First-principles data

We ran DFT-PBEsol on zincblende Si0.5Ge0.5 (-1% biaxial strain in the (001) plane) and found that its bulk modulus B is 86 GPa.
When Al2GaNP2 (space group P3m1, trigonal) is calculated with DFT-r2SCAN, the volume is 17 Å3/atom.
When RbYS2 (space group R-3m) (-1% biaxial strain in the (0001) plane) is calculated with DFT-PBEsol, the calculated lowest direct bandgap is 2.755 eV.
When TiCuS2 (space group P-3m1, trigonal) is calculated with LDA (VWN), the electronic DOS in a window of about ±0.2 eV centered on the Fermi energy is 0.607 states/eV per atom and the mean magnitude of the group velocity on the Fermi surface is 3.483 10⁵ m/s.
We ran DFT-PBEsol on In3N2As (space group P3m1, trigonal) and found that its volume is 19 Å3/atom.
When zincblende BP (space group F-43m, cubic) is calculated with DFT (LDA), the volume is 11 Å3/atom. Measurements on it find a volume of 11.77 Å³/atom (diffraction).
When GaBP2 (space group P3m1, trigonal) is calculated with DFT-PBEsol, the lowest zone-center optical phonon frequency (negative if imaginary) is 114.1 cm-1.
When LiC (space group Immm, orthorhombic) is calculated with DFT-PBEsol, the bulk modulus B is 44 GPa. When it is measured, the bulk modulus is 39 GPa (powder, synchrotron XRD in a diamond anvil cell).
We ran DFT-PBE on Al2CuPt (space group P4/mmm, tetragonal) and found that its volume is 14 Å3/atom.
When MgZn2S3 (space group I-4m2) is calculated with MS2, the calculated E_g is 3.0 eV.
When TaC2 (space group P6/mmm, hexagonal) (on the lattice of TaB2) is calculated with WC, the electronic DOS in a window of about ±0.2 eV centered on the Fermi energy is 0.481 states/eV per atom and the mean magnitude of the group velocity on the Fermi surface is 7.925 10⁵ m/s.
We ran PBEsol on HSE06 bands + SOC on ZnTe (space group F-43m, cubic) (-0.5% biaxial strain in the (001) plane) and found that its isotropic average of the electron mobility at room temperature is 1432 cm²/Vs, its directionally averaged electron mobility in the plane of the applied strain at room temperature is 1430 cm²/Vs, its out-of-plane electron mobility at room temperature under in-plane strain is 1436 cm²/Vs, its directionally averaged hole mobility at room temperature is 176.5 cm²/Vs, its μ_h (strain-plane average, 300 K) is 181.8 cm²/Vs and its hole mobility μ_⊥ at room temperature (perpendicular to the strain plane) is 165.8 cm²/Vs. Experiment gives ZnTe (F-43m) a hole mobility of 0.01 m²/(V s), or 100 cm²/(V s) (300 K, p-type). Experiment gives unstrained ZnTe (sphalerite, F-43m) an electron mobility of 340 cm²/(V s) (298 K).